- TiCo6Ge3Si3 (P3m1): AM05 magnetic moment per atom 0.00 μB/atom
- In3As2Sb (P1), +2.25% biaxial strain in the (010) plane, other dimensions held: PET-OMat-S+D3(BJ) (machine-learned potential) strain energy Es 10.51 meV per atom, average in-plane stress (σxx + σyy)/2 (tensile > 0) 2.309 GPa
- trigonal Pb₂Si₃C₃Sn₂ (P3m1, No. 156): rVV10 density 6.721 g/cm³, mean distance to the closest neighbouring atom 2.300 angstrom, unit-cell edge length a 3.269 angstrom, unit cell dimension c 20.62 angstrom, first-shell ⟨d⟩ at the Pb site 3.173 angstrom
- Cd2SeS (Pmn21), +1.5% biaxial strain in the (001) plane: GGA-PBE minimum optical phonon frequency ω_min at the Γ point (imaginary modes negative) 38.42 1/cm
- monoclinic CaBiO₃ (P2₁/c, No. 14): GGA-PBEsol average electron effective mass 0.60 m_e
- AuAg2Pd2 (Aea2): r²SCAN (remark: doubtful: it includes the strain energy of another functional's geometry) ΔHf 0.07 eV/atom
- monoclinic Zr₄Hf₃N₇ (C2/m, No. 12), +1% isotropic strain within the (001) plane: r²SCAN density of states within about 0.4 eV of the Fermi energy 0.289 states/eV per atom, strain energy Es 3.591 meV per atom, average in-plane stress (σxx + σyy)/2 (tensile > 0) 4.985 GPa
- trigonal ordered ZnS₀.₅Te₀.₅ (P3m1, No. 156): GGA-PBEsol (remark: without LO-TO splitting) highest optical phonon frequency at Γ 298 1/cm
- orthorhombic ordered Ti₀.₅Hf₀.₅O₂ (Cmmm, No. 65): LDA average electron effective mass 0.92 m_e
- tetragonal Sn₃ZrPtS₇ (I4mm, No. 107): GGA-PBEsol ΔHf -0.48 eV/atom
- hexagonal Ta₂ZrN₃ (P6̄m2, No. 187): GGA-PBEsol density 12.36 g/cm³, mean distance to the closest neighbouring atom 2.224 angstrom, unit-cell edge length a 2.959 angstrom, unit cell dimension c 17.54 angstrom, avg. NN distance at the Zr site (6 neighbors) 2.290 angstrom
- Ba2SnPbO6 (P4/mmm): SevenNet-l3i5 (machine-learned potential) ΔHf -1.93 eV/atom
- monoclinic ordered Sn₀.₂₅Ge₀.₇₅ (C2/m, No. 12): LDA density of states within about 0.4 eV of the Fermi energy 0.074 states/eV per atom
- hexagonal WN₂ (tungsten dinitride) (P6₃/mmc, No. 194), uniaxial [0001] strain of -2.4%: GGA-PBE mean ε_trans 0.677 %
- CuPt-ordered copper thiogallate: GGA-PBE ΔHf -0.40 eV/atom
- trigonal Y₄Ga₃AlN₈ (P3m1, No. 156): GGA-PBEsol atomic volume 14.4 Å³/atom
- IrCuAl3 (P3m1): PET-OMat-S (machine-learned potential) elastic constant C44 69.30 GPa, VRH Poisson's ratio 0.265, isotropic aggregate VP 5.658 km s⁻¹, isotropic aggregate VS 3.202 km s⁻¹, Debye temperature from elastic wave velocities 424.7 K
- tetragonal LiAlSn₂Sb₄ (I4̄, No. 82), at a pressure of 3 GPa: PBE+D3(BJ) atomic volume 29.9 Å³/atom
- tetragonal HfTi₂CN₂ (I4mm, No. 107): GGA-PBE calculated bandgap energy 0.00 eV
- monoclinic ordered AlP₀.₂₅As₀.₇₅ (Cm, No. 8): GFN1-xTB (tight binding) K0 68 GPa
- gamma-Nb₄N₃, [110], [001] shear strain component = +1.2%: GGA-PBE mean distance to the closest neighbouring atom 2.178 angstrom, shortest bond length from Nb to its first coordination sphere 2.163 angstrom, distance from niobium to the furthest atom in its first coordination sphere 2.200 angstrom
- LuCoGa5 (P4/mmm), -3% uniaxial strain along [001], other dimensions held: GGA-PBEsol density of states within about 0.2 eV of the Fermi energy 0.296 states/eV per atom
- wurtzite boron antimonide: AM05 elastic constant C33 255.7 GPa, elastic constant C44 71.52 GPa, VRH Poisson's ratio 0.159, empirical-model Hv 13.09 GPa, isotropic aggregate VP 5.943 km s⁻¹, isotropic aggregate VS 3.783 km s⁻¹
- orthorhombic AuGaGeTe₄ (Ama2, No. 40): GGA-PBE atomic volume 32.5 Å³/atom
- rhombohedral PbSc₂TiO₆ (R32, No. 155): PET-MAD-S 1.6+D3(BJ) (machine-learned potential) atomic volume 12.6 Å³/atom
- cubic MoOS (F4̄3m, No. 216): PET-OMat-S (machine-learned potential) (remark: without LO-TO splitting) highest optical phonon frequency at Γ 391 1/cm
- orthorhombic TiTaAl₄ (Amm2, No. 38), -1% isotropic strain within the (010) plane: GGA-PBE unit-cell edge length a 3.962 angstrom, unit-cell parameter b 3.959 angstrom, unit cell dimension c 12.13 angstrom, density 5.880 g/cm³, mean distance to the closest neighbouring atom 2.721 angstrom, shortest bond length from Ta to its first coordination sphere 2.743 angstrom
- cubic ZrSiO₄ (zirconium(IV) silicate) (F4̄3m, No. 216): MACE-MPA-0+D3(BJ) (machine-learned potential) isotropic aggregate VP 7.510 km s⁻¹, isotropic aggregate VS 2.629 km s⁻¹, Debye temperature from elastic wave velocities 308.5 K; vs experiment: ZrSiO4 (I41/amd): Debye temperature = 718 K (single crystal, from elastic constants, mean sound speed from measured single-crystal elastic constants); ZrSiO4 (zircon (metamict)): transverse speed of sound = 4.086 km/s (298 K, metamict, radiation-damaged; Hill average, ultrasonic pulse); ZrSiO4 (zircon, metamict): longitudinal speed of sound = 8.308 km/s (single crystal, 298 K, metamict (radiation-damaged), Hill average from single-crystal elastic constants, ultrasonic pulse)
- monoclinic ordered Si₀.₅Ge₀.₅ (Cm, No. 8), uniaxial [100] strain of +3%: PET-OMat-S (machine-learned potential) atomic volume 22.3 Å³/atom
- cubic Cu₂NiAg (F4̄3m, No. 216): GGA-PBEsol density of states within about 0.2 eV of the Fermi energy 0.470 states/eV per atom, average band velocity magnitude at EF 5.680 10⁵ m/s
- alpha-NaFeO2-type LiInSe2 (R-3m), on the lattice of LiGdSe2: GGA-PBEsol mean distance to the closest neighbouring atom 2.818 angstrom, avg. NN distance at the In site (6 neighbors) 2.803 angstrom
- orthorhombic LiSr₂Co₃O₆ (Fmmm, No. 69): r²SCAN calculated Eg sampled on the k-grid (possibly larger than the full-zone gap, set to 0 when less than 0.1 eV) 0.00 eV